DFT results

Compound, Space group, Case, Method, Remark, Calculated Eg [eV], measured
Al3Ga3PAs5, P3m1, lattice fixed to that of In3Al3PAs5, DFT-HSE06, -, 1.32, -
digallium trisulfide, R-3c, under biaxial strain of +2.4% in the (0001) plane, DFT-HSE06, "doubtful: the step to a band edge, which was taken from another method's bands, may not hold here", 1.00, unstrained Ga2S3 (Cc): band gap = 3.2 eV
SnSiC2, P-4m2, -, DFT-PBE, -, 1.13, -
SnHgS2 (tin mercury sulfide), P4mm, -, rSCAN, -, 0.00, -
Pb2NCl, P-4m2, -, DFT-PBEsol, -, 0.00, -
GaB5N5P, P3m1, under biaxial strain of +1.2% in the (0001) plane, GFN1-xTB (tight binding), doubtful: it relaxed to a cell whose proportions differ from the given one's by over 8%, 0.00, -
C40 moly disilicide, -, +0.8% [1-100] uniaxial strain, DFT-PBEsol, doubtful: the gap is so narrow that the bands may be crossed or inverted, 0.02, -
Sr3HfZr2O9 (strontium hafnium zirconium oxide), P4/mmm, +2% [001] uniaxial strain, DFT (LDA), -, 3.25, -
spinel ZnIn2O4, Fd-3m, -, GLLB-SC, -, 2.91, -
zinc-blende aluminium nitride, -, -, GW (G₀W₀@PBE), -, 4.63, band gap = 5.34 eV (zincblende)
violarite (FeNi2S4), Fd-3m, "-1.5% biaxial strain in the (110) plane, other dimensions held", DFT-PBE, -, 0.00, -
ScAlAs2 (scandium aluminum arsenide), P4/mmm, -, DFT-r2SCAN, -, 0.00, -
SnSi2Ge3, C222, -, optB88-vdW, -, 0.23, -
strontium hafnium oxide, R3m, -, WC, -, 3.77, "SrHfO3 (cubic perovskite, Pm-3m): band gap = 6.1 eV"
Pb2BiTaO6 (lead bismuth tantalum oxide), Pmm2, -, rev-vdW-DF2, -, 1.34, -
hexagonal tricobalt nitride, -, -, DFT-HSE06, -, 0.00, -
Ga2S2Te, I4_1md, -, revPBE, -, 2.07, -
Ti4LaCa2LiO12, I4/mmm, lattice fixed to that of LiSr2LaTi4O12, r²SCAN0, -, 4.56, -
Sr2OCl2, Cmmm, -, DFT-PBEsol, -, 3.35, -
orthorhombic MgGeN2, Pna21, -2% biaxial strain in the (001) plane, HSE06@PBE, -, 4.50, "MgGeN2 (Pna21): band gap = 4.28 eV (film, optical transmittance)"
NaRbHI, P4mm, -, HSE06@PBE, -, 4.26, -
ordered Hf0.5Zr0.5S2, P2_1/m, -, HSE06@PBE, -, 1.90, -
In2NiF4 (indium nickel fluoride), I4/mmm, -, DFT-HSE06, not the ground state, 3.26, -
MgAl2HfO6, P4/mmm, -, HSE06@PBE, -, 3.82, -
Ba2TiSnO6, P4/mmm, -, PBEsol0, -, 3.99, -
orthorhombic germanium(II) selenide, -, -4.5% [001] uniaxial strain, DFT (LDA), -, 0.19, "unstrained GeSe (orthorhombic, Pnma): band gap = 1.16 eV"
Li2CdZnF6 (lithium cadmium zinc fluoride), R3, -, DFT-PBE, -, 3.96, -
AgAlPt3O8 (silver aluminum platinum oxide), R3m, under biaxial strain of +2% in the (0001) plane, mBJ, -, 1.39, -
SbNbC2, -, "two-dimensional crystal, uniaxially strained in-plane by +2.4%, normal to a shortest lattice vector, remaining dimensions unchanged", HSE06@PBE, -, 1.34, -
GeY3SbS7, P3m1, -, DFT-HSE06, -, 1.66, -
β-tridymite SiO2, P63/mmc, +4.5% shear strain between [1-100] and [11-20], HSE06@PBE, -, 7.08, unstrained SiO2 (phase not stated): band gap = 9.0 eV (300 K)
TaMo5 intermetallic, P2/m, +3% [010] uniaxial strain, DFT (LDA), -, 0.00, -